DFT results

Compound; Space group; System; Method; Remark; Result; measured
rhombohedral As2In4NP; R3m; +2% uniaxial strain along [1-100]; r2SCAN; -; lowest Γ-point phonon frequency excluding acoustic modes (imaginary reported as negative) 35.29 cm-1; -
tetragonal LuNb2O8Sc; I-4m2; on the lattice of LuScV2O8; PBEsol; without LO-TO splitting; top zone-centre optical mode 1009 cm-1; -
monoclinic Ag4AuSb; P2/m; -; HSE03; -; cell volume per atom 19 A^3/atom; -
ZnPbSn2P3Sb; P1; +0.5% biaxial strain in the (100) plane; GAM; -; lowest Γ-point phonon frequency excluding acoustic modes (imaginary reported as negative) 55.21 cm-1; -
rhombohedral AsInO2; R-3m; -; r2SCAN; -; cell volume per atom 15 A^3/atom; -
trigonal HNaPRb; P3m1; -; PBEsol; -; calculated Eg^dir 1.363 eV; -
tetragonal RhYZr2; P4mm; -; HISS+SOC; doubtful: it relaxed to a cell whose proportions differ from the given one's by over 8%; "mean density of states in a window of roughly ±0.2 eV centred on EF 0.440 states/eV per atom; average vF 3.294 10⁵ m/s"; -
monoclinic Cd2Hg4S5Se; Cm; -; HSEsol; doubtful: it includes the strain energy of another functional's geometry; mixing energy relative to CdHg2S3 and CdHg2Se3 in the Cmc21 structure 3.923 meV per atom; -
MgBeSe2; Cm; -; HSE12s; -; calculated VBM–CBM gap 3.8 eV; -
monoclinic S3Sn2; C2/m; -; LDA; -; mean density of states in a window of roughly ±0.2 eV centred on EF 0.279 states/eV per atom; -
cubic AlCs2F6Na; -; -1% biaxial strain in the (001) plane; LDA; -; cell volume per atom 15 A^3/atom; unstrained AlCs2F6Na (R-3m): volume = 16.46 Å³/atom (diffraction)
orthorhombic Lu4O4S3; Amm2; -; B1WC; -; calculated VBM–CBM gap 3.0 eV; -